DFT results

rhombohedral ordered AlP0.5As0.5 in R3m, -1.2% biaxial strain in the (0001) plane by GGA-PBEsol -> calculated band gap 1.1 eV
orthorhombic Cd7S3Se2Te2 in Imm2, +1% biaxial strain in the (010) plane by PBE+D3(BJ) -> hole effective mass mh* harmonically averaged over directions 0.405 mₑ
LiIrGa2 in Fm-3m by SevenNet-0 (machine-learned potential) -> stiffness matrix element C11 121.5 GPa, stiffness matrix element C12 127.5 GPa, stiffness matrix element C44 49.81 GPa
monoclinic FeNbO2Se2 in P2/m, spins alternating (010) planes by rev-vdW-DF2 -> ρ 5.663 g cm⁻³, mean NN distance 2.162 Å
Sr3HfTi2O9 in P4/mmm by r²SCAN (remark: doubtful) -> hole effective mass mh* harmonically averaged over directions 1.271 mₑ
hexagonal In2GaAlO6 in P-6m2, -1.6% uniaxial strain along [0001] by SCAN (remark: doubtful) -> hole effective mass mh* harmonically averaged over directions 1.868 mₑ
monoclinic SnPbGe2Si16 in Pm, +4.5% biaxial strain in the (001) plane by GGA-PBE -> mean atomic volume 24 Å^3/atom
tetragonal Ni3Pd3Sb2 in I-4m2 by MACE-MPA-0 (machine-learned potential) -> mean atomic volume 15 Å^3/atom
rhombohedral NiFe in R-3m, +1.6% biaxial strain in the (0001) plane by EAM (force field) -> mean atomic volume 11 Å^3/atom [observed: unstrained NiFe (P4/mmm): volume 11.49 Å³/atom (diffraction)]
cubic GeTe by r²SCAN+rVV10 -> mean atomic volume 26 Å^3/atom [observed: volume 27.16 Å³/atom (diffraction)]
rhombohedral K2RuCl3Br3 in R3m by MACE-MPA-0 (machine-learned potential) -> mean atomic volume 30 Å^3/atom
tetragonal AgZn in P4/mmm, started as P4/mmm by GGA-PBEsol -> calculated band gap 0.0 eV [observed: AgZn (phase not stated): band gap 0 eV (metallic, no gap)]
Cu2InGaO4 in P2/m by LDA+U -> calculated band gap 0.8 eV
SnGe in F-43m by GFN1-xTB (tight binding) -> structural energy difference relative to the I-4m2 form 130.6 meV/atom
monoclinic GeSi3C3Sn in C2, +3% biaxial strain in the (001) plane by GGA-PBEsol -> mean atomic volume 14 Å^3/atom
BiAsSe2Te, 2D sheet by revTPSS -> calculated smallest valence-to-conduction band gap at the same k-point 0.995 eV
monoclinic SnGeSi10 in Cm, +2.4% biaxial strain in the (001) plane by PBE0@PBE -> calculated smallest valence-to-conduction band gap at the same k-point 1.539 eV
orthorhombic SnSi2Ge3 in Imm2, +1% uniaxial strain along [001], other dimensions held by r²SCAN -> frequency of the lowest Γ-point optical mode (negative values denote imaginary frequencies) 73.21 cm⁻¹
tetragonal B2S2Te in I41md, at 1.5 GPa by GGA-PBE -> me* 1.04 mₑ
matlockite-type SrFCl by r²SCAN -> hole effective mass mh* harmonically averaged over directions 1.627 mₑ
rhombohedral InScZnO4 in R3m by HSE -> calculated smallest valence-to-conduction band gap at the same k-point 3.496 eV
tetragonal Ga2AlAs3 in I-4m2 by LDA -> calculated smallest valence-to-conduction band gap at the same k-point 0.865 eV
tetragonal TiMn4Al8 in I4/mmm by LDA -> density of states N(E) averaged over approximately EF ± 0.4 eV 0.778 states/eV per atom
trigonal MgCd5Se6 in P3m1 by PET-MAD-S 1.6 (machine-learned potential) -> mean atomic volume 28 Å^3/atom